Simulation summary

* GaAl₂B₂Sb₅ (R3m): HSE06 theoretical electronic band gap 0.24 eV
* Nb₃MoRu₂ (Cmmm), under biaxial strain of -1.5% in the (001) plane: HSE06 theoretical electronic band gap 0.00 eV
* SrHfO₃ (R3̄c): DD-RSH-CAM theoretical electronic band gap 7.09 eV [lab value: SrHfO3 (cubic perovskite, Pm-3m): band gap = 6.1 eV]
* HfSeTe (P3m1), under 1.5 GPa pressure: LDA (VWN) theoretical electronic band gap 0.00 eV
* ZrCr₂SiC₄ (P3m1): PBEsol theoretical electronic band gap 0.00 eV
* Ta₂Ti₂Ir₃Rh (Fmmm): r²SCAN theoretical electronic band gap 0.00 eV
* rock-salt InAs, -4.5% strain applied along the [110] axis: r²SCAN+D3(BJ) theoretical electronic band gap 0.00 eV [lab value: unstrained InAs (phase not stated): band gap = 0.36 eV (300 K, thermal band gap)]
* KHI2 (I4/mcm): r²SCAN theoretical electronic band gap 4.21 eV
* Ga5P2As3 (R3m), on the lattice of In5P2As3: HSE06 theoretical electronic band gap 0.00 eV [lab value: unstrained GaAs0.6P0.4 (alloy, F-43m): band gap = 1.91 eV (300 K)]
* Ti₃Sn (Pm3̄n): r²SCAN theoretical electronic band gap 0.00 eV
* PbO (Imm2), under biaxial strain of -0.8% in the (001) plane: HSE06 theoretical electronic band gap 2.00 eV [lab value: unstrained PbO (phase not stated): band gap = 2.0 eV (indirect)]
* RbNaZnS₂ (C2/c): DD-r²SCANH+SOC theoretical electronic band gap 4.54 eV